Simulation summary

PET-OMat-S (machine-learned potential) predicts that Fe<sub>2</sub>Pt<sub>3</sub>Co<sub>3</sub> (space group P-4m2) has a mean atomic volume of 13.0 Å³/atom.
SevenNet-0+D3(BJ) (machine-learned potential) gives InAlO3 (space group P63/mmc) a mean atomic volume of 11.1 Å³/atom.
DFT-PBEsol predicts that Y<sub>3</sub>AlP<sub>4</sub> (space group Pm-3m) has a compression modulus of 88 GPa.
DFT-HSE06 gives calcite-type GaBO3 (space group R-3c) a calculated minimum direct band gap of 5.733 eV.
DFT-HSE06 predicts that LuScSi<sub>2</sub>O<sub>7</sub> (space group C2) (remark: doubtful) has a calculated energy band gap of 5.09 eV.
PET-OMAD-S (machine-learned potential) predicts that W<sub>2</sub>MoO<sub>9</sub> (space group Cmmm) (+1% biaxial strain in the (001) plane) has an energy difference ΔE with respect to the unstrained lattice of 4.038 meV per atom and an average in-plane stress (σ<sub>xx</sub> + σ<sub>yy</sub>)/2 (tensile > 0) of 4.250 GPa.
rev-vdW-DF2 gives Ga<sub>2</sub>Se<sub>2</sub>Te (space group R3m) an electronic density of states near the Fermi level (within about 0.2 eV) of 0.314 states/eV per atom.
Experiment gives unstrained BN (P63/mmc) a volume of 9.04 Å³/atom (diffraction). GFN1-xTB (tight binding) gives h-boron nitride (space group P6<sub>3</sub>/mmc) (-1.6% uniaxial strain along [11-20]) a mean atomic volume of 9.1 Å³/atom.
rSCAN gives ordered Ga<sub>0.75</sub>Al<sub>0.25</sub>P (space group Amm2) a mean atomic volume of 20.5 Å³/atom.
r2SCAN+rVV10 gives SrCaMn<sub>2</sub>O<sub>5</sub> (space group Pmmm) an electronic density of states near the Fermi level (within about 0.2 eV) of 0.111 states/eV per atom, a spin polarisation in the vicinity of the Fermi level of 46.47 % and a maximum site-projected spin moment of 3.325 Bohr magnetons.
In the lab, FeAl (Pm-3m) shows a volume of 12.32 Å³/atom (diffraction). WC predicts that FeAl (space group Pm-3m) has a mean atomic volume of 11.5 Å³/atom.
When RuO2 (P42/mnm) is measured, the volume is 10.46 Å³/atom (diffraction). DFT-PBEsol gives ruthenium dioxide (space group P4<sub>2</sub>/mnm) a mean atomic volume of 10.3 Å³/atom.
PET-OMat-S (machine-learned potential) predicts that CoPt<sub>3</sub>Cu<sub>2</sub> (space group P3m1) (-1.5% biaxial strain in the (11-20) plane) has an energy difference ΔE with respect to the unstrained lattice of 6.720 meV per atom and an average in-plane stress (σ<sub>xx</sub> + σ<sub>yy</sub>)/2 (tensile > 0) of -5.250 GPa.
DFT-PBE gives Mg<sub>3</sub>CdZn<sub>2</sub>O<sub>6</sub> (space group P3m1) (-1% uniaxial strain along [11-20]) a calculated energy band gap of 0.57 eV.
DFT (LDA) predicts that ordered Sn<sub>0.3</sub>Si<sub>0.7</sub> (space group I-4m2) has an electronic density of states near the Fermi level (within about 0.2 eV) of 0.140 states/eV per atom.
DFT-PBEsol gives In<sub>3</sub>Al<sub>2</sub>BAs<sub>6</sub> (space group Cm) (remark: doubtful: it includes the strain energy of another functional's geometry) a heat of formation of -0.10 eV atom⁻¹.